Experimentally, PuS (Fm-3m) has a bulk modulus of 119 GPa. With PBEsol, we obtain for PuS [Pm3̄m] a bulk modulus B of 99 GPa.

Calculations on Hf₄InC₂As [P6̄m2] with PET-OMat-S (machine-learned potential) yield a bulk modulus B of 142 GPa.

When UPd2Al3 (P6/mmm) is measured, the bulk modulus is 159 GPa (powder, 295 K, synchrotron XRD in diamond anvil cell). Calculations on UPd₂Al₃ [P6/mmm] with PBEsol (remark: not the ground state) yield a bulk modulus B of 133 GPa.

Calculations on NbWCo₁₀ [P312] with SevenNet-0 (machine-learned potential) yield a bulk modulus B of 218 GPa.

With MACE-MPA-0 (machine-learned potential), we obtain for ScPt₂Zn [P4/mmm] a bulk modulus B of 150 GPa.

Calculations on TaSiSe₂ [P6₃/mmc] with PBEsol yield a bulk modulus B of 75 GPa.

With MACE-MPA-0 (machine-learned potential), we obtain for Ti4CuNi [P4/mmm] a bulk modulus B of 147 GPa.

Calculations on BaPbI [R-3m] with vdW-DF-cx yield a bulk modulus B of 18 GPa.

Calculations on HfFeNiSi2 [I-4m2] with PBEsol yield a bulk modulus B of 200 GPa.

With PET-OMAD-S (machine-learned potential), we obtain for Pd₆CdSb [P4/mmm] a bulk modulus B of 162 GPa.

Calculations on Ba₂CoLiN [P4/mmm] (on the lattice of Ba2CoAgN) with PET-OMat-S (machine-learned potential) yield a bulk modulus B of 49 GPa.

With r2SCAN, we obtain for NbCoNi [Cmcm] a bulk modulus B of 234 GPa.